We ran PBE+D3(BJ) on Bi₄S₃Te₃ (R3m) and found that its volume is 29.2 Å³/atom.
We ran PET-OMat-S (machine-learned potential) on HgMg4Te5 (I-4) and found that its shear modulus (Hill average) is 10.30 GPa, its Young's modulus (Hill average) is 28.00 GPa, its elastic constant C11 is 44.37 GPa, its elastic constant C12 is 25.81 GPa, its elastic constant C13 is 29.17 GPa and its elastic constant C33 is 41.25 GPa.
We ran rev-vdW-DF2 on GeBi₂Se₂Te₂ (Imm2) and found that its formation energy is -0.12 eV/atom.
We ran TPSS on an atomically thin sheet of GeSb₂Se₂Te₂ (-1.5% in-plane biaxial strain) and found that its hole mass (harmonic mean over directions) is 0.344 m_e.
When W2CSi (R-3m) is calculated with PET-OMAD-S (machine-learned potential), the volume is 12.5 Å³/atom.
When SnSi₃O₈ (C2) is calculated with DFT-PBE, the calculated band gap is 3.58 eV.
We ran GFN1-xTB (tight binding) on Co4GeSi3 (P21) (+3.6% uniaxial strain along [010]) and found that its volume is 12.7 Å³/atom.
When rock-salt ZnO (Fm-3m) is calculated with AM05 (remark: doubtful: the result may have an error that comes from the set-up or the analysis), the shear modulus (Hill average) is 67.06 GPa, the Young's modulus (Hill average) is 177.1 GPa, the elastic constant C11 is 267.6 GPa, the elastic constant C12 is 118.9 GPa, the elastic constant C13 is 111.8 GPa and the elastic constant C33 is 260.2 GPa. In the lab, ZnO (P63mc) shows a Young's modulus of 127 GPa (ceramic, 298 K, extrapolated to zero porosity). In the lab, ZnO (wurtzite, P63mc) shows a shear modulus of 45 GPa.
When GeSnS₃Se (P3m1) ((0001)-plane biaxial strain: -4.5%, cell clamped out of plane) is calculated with DFT-HSE06 (remark: doubtful: so small a gap may close between the k-points), the calculated band gap is 0.05 eV.
We ran SevenNet-l3i5 (machine-learned potential) on cubic perovskite PbSnO3 (Pm-3m) and found that its volume is 14.0 Å³/atom. As measured, PbSnO3 (Fd-3m) has a volume of 15.39 Å³/atom (diffraction).
When BiNbO₅ (Cc) is calculated with r2SCANh, the calculated band gap is 1.63 eV.
We ran SevenNet-l3i5 (machine-learned potential) on WSiC₂ (Pm) and found that its lowest optical phonon at the zone centre (negative if imaginary) is 44.13 cm⁻¹.